Calculations on Au2Zr [I4/mmm] (in the NbAu2 lattice) with r2SCAN yield an average nearest-neighbor distance of 2.907 angstrom and an average Zr-site bond length (12 nearest neighbors) of 2.908 angstrom.
Calculations on As2BaBe2 [I4/mmm] with MACE-MPA-0 (machine-learned potential) yield a formation energy per atom of -0.62 eV/atom.
Calculations on ZrAl3-type Pd3In [I4/mmm] (+2% biaxial strain in the (100) plane) with MS2 yield a cell volume per atom of 15.9 Å^3/atom.
With PBEsol, we obtain for AgBa4Li3Sb4 [Imm2] a formation energy per atom of -0.93 eV/atom.
Calculations on BaO3Sb [R3] (in the BaBiO3 lattice) with PBEsol yield a calculated energy gap of 2.19 eV. In experiments on unstrained BaO3Sb (breathing-distorted cubic perovskite, Fm-3m), the smallest direct gap is 2.54 eV (powder, 300 K, diffuse reflectance spectroscopy).
Calculations on Ca2Cu2Sn [Cmmm] with HSE06 yield a density of states within about 0.2 eV of the Fermi energy of 0.372 states/eV per atom.
With r2SCAN, we obtain for As3Ga3NSb [Pmm2] (in the Ga3AlNAs3 lattice) a lowest optical-branch frequency at the BZ center (negative for an imaginary mode) of -68.71 1/cm.
With PBEsol, we obtain for In2SSb [P4/mmm] an elastic tensor component C33 of 132.2 GPa, an elastic tensor component C44 of 24.36 GPa, a ν_VRH of 0.288, a longitudinal sound velocity v_l (polycrystalline) of 4.004 km s⁻¹, a speed of sound (shear waves, polycrystal) of 2.185 km s⁻¹ and a Debye temperature from elastic wave velocities of 249.1 K.
Calculations on Zn3Hg2Te5 [R3m] with LDA (remark: doubtful: the gap is so narrow that the bands may be inverted) yield an effective mass of electrons of 0.03 mₑ.
Calculations on HfO4V2 [Imma] with HSE06 (remark: without LO-TO splitting) yield a highest Γ-point phonon frequency of 700 1/cm.
Calculations on LiS [P-1] with B1WC yield a calculated lowest direct band-gap energy E_dir of 2.989 eV.
With HSE06, we obtain for TiMoGe [Pmm2] a density of states within about 0.2 eV of the Fermi energy of 0.297 states/eV per atom.
With r2SCAN, we obtain for Pt [Fm-3m] ((111) biaxial strain, ε = +0.75%) a cell length a of 3.947 angstrom, a density of 21.07 g cm⁻³, an average nearest-neighbor distance of 2.775 angstrom, a shortest Pt–neighbor distance in the first coordination shell of 2.775 angstrom, a distance from platinum to the furthest atom in its first coordination sphere of 2.807 angstrom and an out-of-plane strain ε_⊥ for the (111) orientation of -0.966 %. Measurements on unstrained Pt (Fm-3m) find a density of 21.46 g/cm³ (pure). Measurements on unstrained Pt (fcc, Fm-3m) find a = 3.924 Å.
Calculations on Ag2MgSe4Si [I-42m] (uniaxial strain ε = -3% along [001]) with PBEsol yield a cell volume per atom of 24.4 Å^3/atom.
Calculations on C [R-3m] with LDA (remark: doubtful: the k-mesh, or the interpolation on it, may be too coarse; without LO-TO splitting) yield a highest Γ-point phonon frequency of 1608 1/cm. Measurements on C (diamond, Fd-3m) find a highest zone-centre phonon of 1331 cm⁻¹ (Raman).
Calculations on Mg3RuSc4 [P4/mmm] with r2SCAN yield a formation energy per atom of -0.24 eV/atom.